Relaxed structures from a DFT study of SiGe (F-43m) with Pb on 1.56% of the Ge sites (3.7×10²⁰ cm⁻³); ordered alloy, periodic array of neutral dopants, at the undoped r2SCAN lattice

They can include metastable forms, forms that only their symmetry keeps from distorting, and reference structures, such as a clean host or a free molecule. Many lattices were held, and may come from another functional.

A doped cell (63 Ge, 1 Pb and 64 Si atoms), relaxed in r2SCAN on the undoped crystal's lattice:
128
Lattice="0 11.0936 11.0936 11.0936 0 11.0936 11.0936 11.0936 0" pbc="T T T"
Pb 0 0 0
Ge 2.803 2.803 0.001
Ge 5.547 5.547 -0.002
Ge 8.291 8.291 0.001
Si 4.175 4.175 1.387
Si 6.919 6.919 1.387
Si 1.486 1.486 1.486
Si 9.607 9.607 1.486
Ge 2.803 0.001 2.803
Ge 0.001 2.803 2.803
Ge 5.548 2.774 2.774
Ge 2.774 5.548 2.774
Ge 8.32 5.546 2.774
Ge 5.546 8.32 2.774
Ge 11.093 8.291 2.803
Ge 8.291 11.093 2.803
Si 4.175 1.387 4.175
Si 1.387 4.175 4.175
Si 6.934 4.16 4.16
Si 4.16 6.934 4.16
Si 9.706 6.919 4.175
Si 6.919 9.706 4.175
Si 12.478 9.709 4.162
Si 9.709 12.478 4.162
Ge 5.547 -0.002 5.547
Ge 2.774 2.774 5.548
Ge 8.32 2.774 5.546
Ge -0.002 5.547 5.547
Ge 5.547 5.547 5.547
Ge 11.095 5.547 5.547
Ge 2.774 8.32 5.546
Ge 8.32 8.32 5.548
Ge 13.866 8.321 5.547
Ge 5.547 11.095 5.547
Ge 8.321 13.866 5.547
Ge 11.094 11.094 5.55
Si 6.919 1.387 6.919
Si 4.16 4.16 6.934
Si 9.706 4.175 6.919
Si 1.387 6.919 6.919
Si 6.934 6.934 6.934
Si 12.481 6.934 6.934
Si 4.175 9.706 6.919
Si 9.706 9.706 6.934
Si 15.253 9.707 6.934
Si 6.934 12.481 6.934
Si 12.481 12.481 6.934
Si 9.707 15.253 6.934
Ge 8.291 0.001 8.291
Ge 5.546 2.774 8.32
Ge 11.093 2.803 8.291
Ge 2.774 5.546 8.32
Ge 8.32 5.548 8.32
Ge 13.866 5.547 8.321
Ge 0.001 8.291 8.291
Ge 5.548 8.32 8.32
Ge 11.094 8.32 8.32
Ge 16.64 8.321 8.321
Ge 2.803 11.093 8.291
Ge 8.32 11.094 8.32
Ge 13.867 11.093 8.32
Ge 5.547 13.866 8.321
Ge 11.093 13.867 8.32
Ge 8.321 16.64 8.321
Si 9.607 1.486 9.607
Si 1.486 9.607 9.607
Si 6.919 4.175 9.706
Si 12.478 4.162 9.709
Si 4.175 6.919 9.706
Si 9.706 6.934 9.706
Si 15.253 6.934 9.707
Si 6.934 9.706 9.706
Si 12.48 9.707 9.707
Si 18.025 9.709 9.709
Si 4.162 12.478 9.709
Si 9.707 12.48 9.707
Si 15.253 12.481 9.706
Si 6.934 15.253 9.707
Si 12.481 15.253 9.706
Si 9.709 18.025 9.709
Ge 8.291 2.803 11.093
Ge 5.547 5.547 11.095
Ge 11.094 5.55 11.094
Ge 2.803 8.291 11.093
Ge 8.32 8.32 11.094
Ge 13.867 8.32 11.093
Ge 5.55 11.094 11.094
Ge 11.094 11.094 11.094
Ge 16.637 11.094 11.094
Ge 8.32 13.867 11.093
Ge 13.867 13.867 11.094
Ge 11.094 16.637 11.094
Si 9.709 4.162 12.478
Si 6.934 6.934 12.481
Si 12.481 6.934 12.481
Si 4.162 9.709 12.478
Si 9.707 9.707 12.48
Si 15.253 9.706 12.481
Si 6.934 12.481 12.481
Si 12.48 12.48 12.48
Si 18.025 12.478 12.478
Si 9.706 15.253 12.481
Si 15.253 15.253 12.481
Si 12.478 18.025 12.478
Ge 8.321 5.547 13.866
Ge 5.547 8.321 13.866
Ge 11.093 8.32 13.867
Ge 8.32 11.093 13.867
Ge 13.867 11.094 13.867
Ge 11.094 13.867 13.867
Ge 16.64 13.866 13.866
Ge 13.866 16.64 13.866
Si 9.707 6.934 15.253
Si 6.934 9.707 15.253
Si 12.481 9.706 15.253
Si 9.706 12.481 15.253
Si 15.253 12.481 15.253
Si 12.481 15.253 15.253
Si 18.028 15.253 15.253
Si 15.253 18.028 15.253
Ge 8.321 8.321 16.64
Ge 11.094 11.094 16.637
Ge 13.866 13.866 16.64
Ge 16.64 16.64 16.64
Si 9.709 9.709 18.025
Si 12.478 12.478 18.025
Si 15.253 15.253 18.028
Si 18.028 18.028 18.028
